crystal	symmetry	case	method	remark	result	experiment
Lu2Fe9Ga	P-6m2	-	DFT (r2SCAN)	-	net moment 1.78 μB per atom	-
Mn3Ir	I4/mmm	(112) surface	DFT (r2SCAN)	-	work function 4.25 eV	-
nickel monoboride	P63/mmc, No. 194	-	DFT (r2SCAN)	-	volume 8.5 Å³ per atom	NiB (Cmcm): volume = 8.02 Å³/atom (diffraction)
K3Hg(NO2)4(NO3)	Pnma, No. 62	-	hybrid DFT (HSE06)	-	calculated least direct gap 4.22 eV	-
Ta4C3	Cmmm	no spin	DFT (r2SCAN)	-	energy of formation -0.66 eV per atom	-
La2NiO4	P42/ncm, No. 138	-	HSE06 fit to orders, Monte Carlo	classical, and 349 K with the quantum factor	Néel temperature by the fit to orders in HSE06 175 K	La2NiO4 (phase not stated): Néel temperature = 325 K
PtTe	P63/mmc, No. 194	non-spin-polarized	r²SCAN+rVV10	-	volume 21.6 Å³ per atom	PtTe (P63/mmc): volume = 19.93 Å³/atom (diffraction)
Fe2MoO6	P63/mmc	-	r²SCAN+U	-	density 4.07 g/cm³	-